{"compound": "Tl₆VNbO₈", "space_group": "Amm2, orthorhombic", "system": "+0.8% biaxial strain in the (001) plane", "method": "PBE", "volume [Å³/atom]": 22}
{"compound": "PbCdSe2", "space_group": "R-3m", "method": "r2SCAN", "mean electron mass [m_e]": 0.20}
{"compound": "Cu₃NbSe₃S", "space_group": "R3m, rhombohedral", "method": "PBEsol", "density [g/cm³]": 5.363, "mean distance to the nearest neighbour [Å]": 2.353, "lattice constant a [Å]": 7.782, "lattice constant c [Å]": 9.786, "mean distance from the Nb site to its 4 nearest neighbours [Å]": 2.408}
{"compound": "MoCrS₄", "space_group": "P6̄m2, hexagonal", "system": "+2.4% biaxial strain in the (0001) plane", "method": "SevenNet-0+D3(BJ) (machine-learned potential)", "lowest optical phonon at the zone centre (negative if imaginary) [cm⁻¹]": 35.42}
{"compound": "NaAuH₂O₂", "space_group": "Pm, monoclinic", "method": "PBE+D4", "remark": "doubtful: it includes the strain energy of another functional's geometry", "energy of formation [eV/atom]": -0.7}
{"compound": "Cs₂CuF₆", "space_group": "Fm3̄m, cubic", "method": "PBE", "density of states within about 0.2 eV of the Fermi level [states/eV per atom]": 0.604, "spin polarisation near the Fermi level [%]": 99.99, "largest spin moment on one atom [μB]": 0.482}
{"compound": "ferroelectric orthorhombic HfO₂", "method": "AM05", "volume [Å³/atom]": 11, "observed": "HfO2 (P21/c): volume 11.53 Å³/atom (diffraction)"}
{"compound": "Ti₂NbTa₂C₅", "space_group": "Imm2, orthorhombic", "method": "PET-OMAD-S (machine-learned potential)", "remark": "without LO-TO splitting", "top optical phonon [cm-1]": 658}
{"compound": "B2 RuAl", "system": "-2.4% uniaxial strain along [001]", "method": "SevenNet-l3i5 (machine-learned potential)", "volume [Å³/atom]": 13, "observed": "unstrained RuAl (Pm-3m): volume 13.39 Å³/atom (diffraction)"}
{"compound": "CoBi₂SnO₆", "space_group": "R3, rhombohedral", "method": "r2SCAN", "largest spin moment on one atom [μB]": 2.647}
{"compound": "ordered AlSe₀.₅S₀.₅", "space_group": "P6̄m2, hexagonal", "system": "P-6m2 order with 0% unlike pairs", "method": "PBE+D3(BJ)", "energy of formation [eV/atom]": -0.8}
{"compound": "TiMo₂S₄Se₂", "system": "2D sheet", "method": "r2SCAN", "remark": "doubtful: it includes the strain energy of another functional's geometry", "energy of formation [eV/atom]": -1.0}
{"compound": "AuGaS₂", "space_group": "P4/nmm, tetragonal", "method": "PBEsol", "remark": "doubtful: it includes the strain energy of another functional's geometry", "energy of formation [eV/atom]": -0.3}
{"compound": "InGaNSb", "space_group": "P3m1, trigonal", "system": "at 1.5 GPa", "method": "PBEsol", "density of states within about 0.2 eV of the Fermi level [states/eV per atom]": 0.205, "mean Fermi velocity [10⁵ m/s]": 3.986}
{"compound": "alpha-AlH₃", "system": "+2% uniaxial strain along [0001]", "method": "PBE", "lattice constant c [Å]": 12.07, "density [g/cm³]": 1.443, "mean distance to the nearest neighbour [Å]": 1.728, "shortest distance from Al to its first shell of neighbours [Å]": 1.728, "longest distance from Al to its first shell of neighbours [Å]": 1.728, "mean transverse strain [%]": -0.511, "observed": "unstrained AlH3 (hexagonal, R-3c): c = 11.81 Å; unstrained AlH3 (α, R-3c): density 1.477 g/cm³"}
{"compound": "ZrFe₆Ge₆", "space_group": "P6/mmm, hexagonal", "method": "r2SCAN", "lattice constant a [Å]": 5.064, "lattice constant c [Å]": 8.160, "density [g/cm³]": 7.899, "mean distance to the nearest neighbour [Å]": 2.539, "shortest distance from Ge to its first shell of neighbours [Å]": 2.507, "longest distance from Ge to its first shell of neighbours [Å]": 2.799, "observed": "a = 5.053, c = 8.028 Å (300 K, powder neutron diffraction)"}